DFT results

HISS run on La4AlInO (lanthanum aluminum indium oxide) [I4mm] finished: theoretical band gap = 0.00 eV
HISS run on In6Al7 [R-3m], (10-11) surface, 4.8 Å film finished: theoretical band gap = 0.00 eV
r2SCAN run on Cu2HgSiSe2Te2 [Fmm2], (110) surface, 8.9 Å film finished: theoretical band gap = 0.00 eV
HSE06+D3 run on Sb2SSe2 [R-3m], freestanding sheet, 1 layer thick finished: theoretical band gap = 1.01 eV; vs experiment: Sb2SSe2 (alloy, Pnma): band gap 1.25 eV (nanostructure, optical absorption)
HSEsol run on SrBaCdPbTe4 [P-1] finished: theoretical band gap = 0.78 eV
r2SCAN+rVV10 run on Heusler ScNi2Ga finished: theoretical band gap = 0.00 eV
r2SCAN+rVV10 run on VCr5 [Cmmm], (010) surface, 18.0 Å film finished: theoretical band gap = 0.00 eV
HSE06 run on KCuH2 (potassium copper hydride) [C2/m], (1 1 0) slab, 4.2 Å thick finished: theoretical band gap = 2.69 eV
LDA run on ordered Cd0.75Zn0.25S0.25Te0.75 [R3m], (11-20) slab, 11.0 Å thick finished: theoretical band gap = 1.28 eV
HSE12 run on ScGe2Sb3Te8 [Cm], freestanding sheet, 2-layer stack finished: theoretical band gap = 0.00 eV
HSE06 run on Fe-Co compound Fe2Co3, (0001)-cut slab, film thickness ~10 Å, {111}-oriented with respect to the parent cubic axes, Ru in place of the outermost Fe finished: theoretical band gap = 0.00 eV
MS0 run on PbSnPo2 [R-3m] finished: theoretical band gap = 0.00 eV
HSE06 run on Ru-Rh-Ni-Al compound Ru2RhNi2Al5 [P4mm] finished: theoretical band gap = 0.00 eV
HISS run on TaSeTe [P3m1] finished: theoretical band gap = 0.00 eV
HISS+SOC run on In2PbF4 (indium lead fluoride) [I4/mmm], freestanding sheet, 2-layer stack finished: theoretical band gap = 1.57 eV
HISS run on HfTi4C2N3 [I4mm] finished: theoretical band gap = 0.00 eV
HSE06@PBE run on Al2BP2As [I-4m2] finished: theoretical band gap = 1.51 eV
HSE06 run on SrRuP (strontium ruthenium phosphide) [P4/nmm], (1 0 0) slab, 10.0 Å thick finished: theoretical band gap = 0.00 eV
HSE06 run on Mg3Y3Ir2Au [P-62m], (10-10) surface, 12.7 Å film finished: theoretical band gap = 0.00 eV
HSE06 run on trirutile LiNbWO6, (1 0 0) slab, 7.0 Å thick finished: theoretical band gap = 4.26 eV
HSE06 run on Sc2Ge (scandium germanide) [P4/nmm], (0 0 1) slab, 22.3 Å thick finished: theoretical band gap = 0.00 eV
r2SCAN+SOC run on SrAgCu2Sb2 (strontium silver copper antimonide) [P-3m1], (10-10) slab, 3.8 Å thick finished: theoretical band gap = 0.00 eV
r2SCAN run on Co3Zn [P4/mmm], (110) surface, 3.6 Å film finished: theoretical band gap = 0.00 eV
r2SCAN run on magnesium telluride (MgTe) [P42/mnm], (1 0 0) slab, 11.6 Å thick finished: theoretical band gap = 3.12 eV; vs experiment: bulk MgTe (zincblende, F-43m): band gap 3.4 eV (direct, low temperature)